tetragonal LaPd₆Te₂ (space group I4mm, No. 107) by r²SCAN => unit cell dimension a 4.171 Å, lattice constant c 21.10 Å, theoretical density 9.343 g/cm^3, average nearest-neighbor distance 2.728 Å, minimum interatomic distance 2.595 Å
In8AlGaAs10 (space group Cm) by HSE06 => calculated energy gap 0.6 eV
tetragonal Cu₄Nb₅Si₄ (space group I4/m, No. 87), Ag incorporated on the Cu sublattice, site fraction 1/12 by HSE06 => N(E) within ~0.4 eV of E_F 0.253 states/eV per atom
Fe3Pt2Ni (space group P4/mmm), (110) surface, 5.6 Å film by PBEsol => average nearest-neighbor distance 2.517 Å, slab thickness between the outermost nuclei 3.811 Å, minimum interatomic distance 2.378 Å
orthorhombic InSn₅ (space group Cmmm, No. 65), (010)-oriented surface, 7.2-Å-thick slab by LDA (remark: doubtful) => N(E) within ~0.2 eV of E_F 0.763 states/eV per atom
InGa3P2As2 (space group Amm2), neutral P vacancy (next to 4 Ga), 32-atom cell, from the pure elements by r²SCAN => E_form 3.9 eV
rhombohedral CuRh₃ (space group R3̄m, No. 166), (112̄0)-oriented surface, 6.7-Å-thick slab by r2SCAN+SOC => N(E) within ~0.2 eV of E_F 1.454 states/eV per atom
hexagonal plutonium trichloride (space group P6₃/m, No. 176) by CHGNet 0.3.0 (machine-learned potential) => volume 26 Å³/atom; vs observed: volume 24.99 Å³/atom (diffraction)
orthorhombic Ca₄InZn₃ (space group Fmmm, No. 69) by PET-MAD-S 1.6 (machine-learned potential) (remark: doubtful) => volume 26 Å³/atom
hexagonal Co₃MoRu₃W (space group P6̄m2, No. 187), Fe incorporated on the Ru sublattice, site fraction 1/9 by AM05 (remark: doubtful: it includes the strain energy of another functional's geometry) => substitution energy E_sub 0.0 eV
rhombohedral AlBaZn₂ (space group R3̄m, No. 166), (112̄0)-oriented surface, 4.4-Å-thick slab by r2SCAN+SOC => work function φ 3.3 eV
IrCoCu2Al6 (space group P3m1) by r2SCAN+rVV10 => N(E) within ~0.4 eV of E_F 0.261 states/eV per atom
trigonal Cs₂H₆LiMn (space group P3̄, No. 147), neutral He interstitial, supercell of 30 atoms by LDA => net spin magnetisation per cell 6 μ_B, largest local magnetic moment (spin contribution) 1.998 μ_B
tetragonal Ag₄Sn (space group I4/m, No. 87) by r²SCAN => volume 18 Å³/atom
Hf2ZrTiIr8Zn4 (space group Imm2) by TM (remark: doubtful: it includes the strain energy of another functional's geometry) => mixing energy relative to HfTiIr₄Zn₂ and HfZrIr₄Zn₂ in the I4̄m2 structure 3.536 meV per atom
alpha-cadmium diphosphide, Ga incorporated on the P sublattice (site 2 of 2), site fraction 1/16 by HSE06 (remark: doubtful: it includes the strain energy of another functional's geometry) => substitution energy E_sub 1.4 eV
LaRh4Ge2 (space group P42/mnm), (100) surface, 11.6 Å film by HSE06 (remark: doubtful: it includes the strain energy of another functional's geometry) => surface energy σ 1.8 J/m2
tetragonal AlIr₂TiY (space group I4̄m2, No. 119) by r²SCAN => unit cell dimension a 4.020 Å, lattice constant c 11.39 Å
monoclinic Al₂In₂N₃Sb (space group Pm, No. 6), O incorporated on the N sublattice (site 3 of 6), site fraction 1/12 by PBEsol => N(E) within ~0.4 eV of E_F 0.146 states/eV per atom
hexagonal Fe₃Sn, Zn incorporated on the Fe sublattice, site fraction 1/18 by PET-OMat-S (machine-learned potential) => substitution energy E_sub 0.4 eV
orthorhombic CoPt₅ (space group Cmmm, No. 65), (010)-oriented surface, 5.8-Å-thick slab by MEAM (force field) => surface energy σ 2.4 J/m2
Sr2MnTeO6 (space group I4/m), (100) surface, 11.2 Å film by HSE06 (remark: not the ground state) => magnetic moment 0.4 μB per atom
tetragonal V₅W₄ (space group I4/mmm, No. 139) by HSE06 => N(E) within ~0.4 eV of E_F 0.845 states/eV per atom
palladium, (311)-oriented surface, 8.2-Å-thick slab by r²SCAN => average nearest-neighbor distance 2.689 Å, slab thickness between the outermost nuclei 6.861 Å, minimum interatomic distance 2.672 Å
tetragonal MoW (space group P4/nmm, No. 129), (100)-oriented surface, 8.9-Å-thick slab by LDA => work function φ 5.2 eV
trigonal C₂Ge₂Si₃Sn (space group P3m1, No. 156), (112̄0)-oriented surface, 3.6-Å-thick slab by r²SCAN => VBM depth below vacuum 5.1 eV
In3GaAs4 (space group P-4m2), neutral As vacancy (site 4 of 5), 32-atom cell, from the pure elements by r2SCAN+D4 (remark: doubtful: it includes the strain energy of another functional's geometry) => E_form 2.6 eV
tetragonal dititanium carbide (space group I4₁/amd, No. 141), Fe incorporated on the Ti sublattice, site fraction 1/16 by optB88-vdW (remark: doubtful: it includes the strain energy of another functional's geometry) => substitution energy E_sub 1.8 eV
PtPd8Sn2 (space group Immm), (001) surface, 5.9 Å film by HSE06 => work function φ 4.8 eV
orthorhombic O₄SbTl (space group Cmmm, No. 65), (100)-oriented surface, 10.3-Å-thick slab by SOGGA => surface energy σ 1.7 J/m2
Hg3Zn2Te5 (space group C2) by PBEsol => volume 32 Å³/atom
Hf2SSe3 (space group P2/m) by PET-OMat-S+D3(BJ) (machine-learned potential) => softest optical mode frequency at q = 0 (negative if unstable) 41.40 cm-1